DFT results

According to PET-OMat-S (machine-learned potential), PdNi₃Ge₄ in Pm (-2.4% biaxial strain in the (010) plane, other dimensions held) has a strain energy of 15.25 meV/atom and a mean in-plane stress σ∥ (positive = tensile) of -7.470 GPa.
According to mBJ, AgAl₅Se₈ in F4̄3m (-4.5% biaxial strain in the (001) plane) (remark: doubtful) has a harmonic average of the effective mass of holes over crystal directions of 0.602 m_e.
At the PBEsol level, Cr₂NbMoN₄ in P3m1 (+1% biaxial strain in the (0001) plane) shows a lattice constant a of 2.809 Å, a lattice constant c of 10.77 Å, a calculated density of 7.871 g cm⁻³, an avg. NN distance rNN of 2.081 Å, a minimum first-shell coordination distance d_min of Cr of 2.030 Å and a distance from Cr to its farthest first-shell neighbor of 2.077 Å.
At the PBE level, In₃PSb₂ in I4/mmm (at 2 GPa) shows a mean density of states in a window of roughly ±0.2 eV centred on EF of 0.583 states/eV per atom.
At the PBE+D3(BJ) level, AsSbSe₃ in R3m (remark: without LO-TO splitting) shows a highest optical phonon frequency at Γ of 226 cm⁻¹.
According to HSE06, GaAl₂As₃ in P3m1 (-2.4% biaxial strain in the (0001) plane) has a calculated band gap of 1.8 eV.
At the HSE06 level, Hf₃CrN₄ in C2/m shows a net magnetic moment μ of 0.2 Bohr magnetons per atom.
According to vdW-DF, WMoS2Se2 in P-6m2 (remark: without LO-TO splitting) has a highest optical phonon frequency at Γ of 424 cm⁻¹.
At the LDA level, B1 MgO shows a volume per atom of 9 Å3/atom. As measured, MgO (Fm-3m) has a volume of 9.34 Å³/atom (diffraction).
At the rVV10 level, As₃Ga₃N₄Sb₂ in P3m1 (on the lattice of In3Ga3N4Sb2) shows a calculated band gap of 0.0 eV.
At the optB88-vdW level, WMoSe4 in P-6m2 (-2.25% uniaxial strain along [0001]) shows a calculated Eg^dir of 1.170 eV. When unstrained WMoSe4 (alloy, P63/mmc) is measured, the smallest direct gap is 1.6 eV (80 K, reflectance).
According to SCAN, GaBi in P4/mmm (remark: doubtful: it relaxed to a cell whose proportions differ from the given one's by over 8%) has a mean density of states in a window of roughly ±0.2 eV centred on EF of 0.460 states/eV per atom and a Fermi-surface average of vF of 11.91 10⁵ m/s.
According to PET-OMat-S (machine-learned potential), RuFeTe2Se2 in P2/m (+1% biaxial strain in the (100) plane) has a lowest zone-center optical phonon frequency (negative if imaginary) of 113.4 cm⁻¹.
At the PBEsol level, half-Heusler LuNiBi in F4̄3m (-1% biaxial strain in the (001) plane) shows a lowest zone-center optical phonon frequency (negative if imaginary) of 130.5 cm⁻¹.
According to LDA, In2GaAlN4 in P3m1 has an effective mass of electrons of 0.10 m_e.
At the PBEsol level, ordered Zn₀.₅Hg₀.₅S in P4̄m2 shows a harmonic average of the effective mass of holes over crystal directions of 0.159 m_e, a shear modulus (VRH average) of 23.16 GPa, an aggregate Young's modulus Y (VRH) of 62.49 GPa, a c11 of 105.8 GPa and a c12 of 39.47 GPa.
At the PET-OMat-S (machine-learned potential) level, HfTaNbN₃ in P2₁/m (-2.4% uniaxial strain along [100]) shows a volume per atom of 11 Å3/atom.
At the PBEsol level, NaSn2 in I4/mmm (remark: doubtful: the cell is unstable against strain in DFT) shows a c11 of 27.20 GPa, a c12 of 53.55 GPa, a c13 of 24.18 GPa, a c33 of 32.99 GPa and a c44 of 10.63 GPa.
At the PBEsol level, CoCuSn₈ in C222 (on the lattice of CoAuSn8) shows a mean density of states in a window of roughly ±0.2 eV centred on EF of 0.383 states/eV per atom.
According to r2SCAN, GaTiO₃ in Pm3̄m has an E_form of -2.0 eV atom⁻¹.
According to MACE-MPA-0 (machine-learned potential), ZrTiV₂N₄ in P2/m (-1.2% biaxial strain in the (001) plane) has a strain energy of 3.135 meV/atom and a mean in-plane stress σ∥ (positive = tensile) of -4.357 GPa.
At the PBE level, Au₂Na₃Ag₃Se₄ in Cm (remark: doubtful) shows a harmonic average of the effective mass of holes over crystal directions of 0.354 m_e.
According to PBE, Nb2Mo2Ge3Si5 in Amm2 has a volume per atom of 15 Å3/atom.
At the r2SCAN level, CoPdSi₂ in P4/mmm shows a mean density of states in a window of roughly ±0.2 eV centred on EF of 0.591 states/eV per atom and a Fermi-surface average of vF of 4.620 10⁵ m/s.